Computed values

When TiVCr$_{2}$N$_{4}$ (Pmmm) (external pressure of 6 GPa) is calculated with PBEsol, the volume is 8.5 Å³ per atom.
As measured, C6H4N2Se (P21/c) at ambient pressure has a volume of 12.63 Å³/atom (291 K, diffraction). We ran rVV10 on C6H4N2Se (P21/c) (at 3 GPa) and found that its volume is 10.4 Å³ per atom.
We ran r2SCAN+D3(BJ)-ATM on ZnGaAsS (R3m) ((0001) in-plane biaxial strain of -0.8%) and found that its volume is 20.8 Å³ per atom.
We ran vdW-DF3-opt2 on La$_{2}$BiTe (Cmme) and found that its volume is 34.7 Å³ per atom.
When SrZrN$_{2}$ (R$\bar{3}$m) is calculated with BEEF-vdW, the volume is 14.8 Å³ per atom.
We ran GFN1-xTB (tight binding) on MoSi$_{7}$C$_{8}$ (P3m1) and found that its volume is 11.6 Å³ per atom.
We ran PBEsol on SrZrBiSbO8 (Cm) and found that its volume is 13.8 Å³ per atom.
When PuPt$_{2}$Si$_{2}$ (P4/nmm) ((001) in-plane biaxial strain of +1.5%) is calculated with r2SCAN (remark: not the ground state), the volume is 17.8 Å³ per atom.